## monoclinic BST 50/50 [Cm], -1.5% biaxial strain in the (001) plane
MACE-MPA-0 (machine-learned potential) results
mean atomic volume: 12.8 A^3/atom

## monoclinic CdHg$_2$Zn$_3$O$_6$ [Cm], +3% biaxial strain in the (100) plane
DFT-PBEsol results
mean atomic volume: 14.5 A^3/atom

## orthorhombic HfSn$_2$GeO$_8$ [Pmmm], +1.6% biaxial strain in the (100) plane
MACE-MPA-0 (machine-learned potential) results
mean atomic volume: 12.2 A^3/atom

## α-dilithium oxide
PET-OMAD-S (machine-learned potential) results
mean atomic volume: 8.0 A^3/atom
expt.: volume = 8.22 Å³/atom (diffraction)

## monoclinic Ta$_2$W$_3$ [C2/m]
EAM (force field) results
mean atomic volume: 16.6 A^3/atom

## monoclinic InNbS$_2$Se$_2$ [Pm], +0.75% uniaxial strain along [001]
PBE+D3(BJ) results
mean atomic volume: 23.1 A^3/atom

## orthorhombic Ag$_2$CuSn [Pmm2], +2% biaxial strain in the (010) plane
DFT-PBE results
mean atomic volume: 18.3 A^3/atom

## trigonal Ga$_3$PSb$_2$ [P3m1]
PET-OMat-S (machine-learned potential) results
mean atomic volume: 26.9 A^3/atom

## Sn2CTe6 [C222]
PBEsol+D3(BJ) results
remark: doubtful: it relaxed to a cell whose proportions differ from the given one's by over 8%
mean atomic volume: 40.9 A^3/atom

## gamma-titanium monoaluminide [P4/mmm]
EAM (force field) results
mean atomic volume: 16.7 A^3/atom

## orthorhombic PdNiSi$_2$ [Pmn2$_1$]
PET-OMAD-S (machine-learned potential) results
mean atomic volume: 13.3 A^3/atom

## trigonal Cd$_2$Zn$_6$S$_5$Se$_3$ [P3m1]
Stillinger-Weber (force field) results
mean atomic volume: 22.0 A^3/atom

## hexagonal Pd$_4$GePb [P$\bar{6}$m2]
DFT-PBEsol results
mean atomic volume: 16.1 A^3/atom

## tetragonal FePt$_2$Ni$_9$ [P4/mmm], +2% uniaxial strain along [001]
EAM (force field) results
mean atomic volume: 11.3 A^3/atom

## monoclinic Ga$_4$N$_2$PAs [Pm]
PET-OMat-S (machine-learned potential) results
mean atomic volume: 16.7 A^3/atom

## L11 NiCu, +1.5% uniaxial strain along [0001]
PET-OMat-S (machine-learned potential) results
mean atomic volume: 11.3 A^3/atom

## body-centered cubic gold
DFT-r2SCAN results
mean atomic volume: 17.6 A^3/atom
expt.: Au (Fm-3m): volume = 16.88 Å³/atom (293 K, diffraction)

## monoclinic Pb$_8$SeTe$_7$ [C2/m], -0.8% uniaxial strain along [010]
DFT-PBE results
mean atomic volume: 34.6 A^3/atom

## hexagonal LiCd$_2$ [P6/mmm]
PET-OMat-S (machine-learned potential) results
mean atomic volume: 21.3 A^3/atom

## LuTaO4 [P-4m2], at 3 GPa
DFT-PBE results
mean atomic volume: 11.2 A^3/atom
expt.: LuTaO4 (P2/c) at ambient pressure: volume = 11.92 Å³/atom (diffraction)

## B33 ZrNi [Cmcm]
PET-OMat-S (machine-learned potential) results
mean atomic volume: 16.7 A^3/atom
expt.: volume = 16.65 Å³/atom (diffraction)

## monoclinic Fe$_2$CoPdNi$_4$ [C2/m], -0.75% uniaxial strain along [010]
DFT-PBE results
mean atomic volume: 11.7 A^3/atom

## Cd4SbB3O10 [Cm], -2% biaxial strain in the (010) plane
MACE-MPA-0 (machine-learned potential) results
mean atomic volume: 12.5 A^3/atom

## tetragonal PNbS$_4$ [I$\bar{4}$], -1% biaxial strain in the (001) plane
DFT-PBEsol results
mean atomic volume: 24.4 A^3/atom

## monoclinic Na$_2$H$_2$OS [Pm]
DFT-PBE results
mean atomic volume: 15.2 A^3/atom

## orthorhombic FeCoPtNi [Pmmm], +1.5% biaxial strain in the (001) plane
SevenNet-l3i5 (machine-learned potential) results
mean atomic volume: 12.4 A^3/atom

## monoclinic Ge$_5$Si$_9$ [C2], +1.6% biaxial strain in the (001) plane
Tersoff (force field) results
mean atomic volume: 21.3 A^3/atom

## rhombohedral YScB$_2$S$_6$ [R$\bar{3}$]
DFT-PBEsol results
mean atomic volume: 20.1 A^3/atom

## Nb2RuPt [P4/mmm]
rev-vdW-DF2 results
mean atomic volume: 16.0 A^3/atom

## tetragonal HfZr$_3$O$_8$ [P$\bar{4}$m2], -0.8% uniaxial strain along [001]
MACE-MPA-0 (machine-learned potential) results
mean atomic volume: 11.6 A^3/atom

## rhombohedral CoNi$_2$WO$_6$ [R3], at 2 GPa
DFT-PBE results
mean atomic volume: 10.3 A^3/atom

## cubic Ca$_3$SrS [Pm$\bar{3}$m]
PET-OMAD-S (machine-learned potential) results
mean atomic volume: 35.9 A^3/atom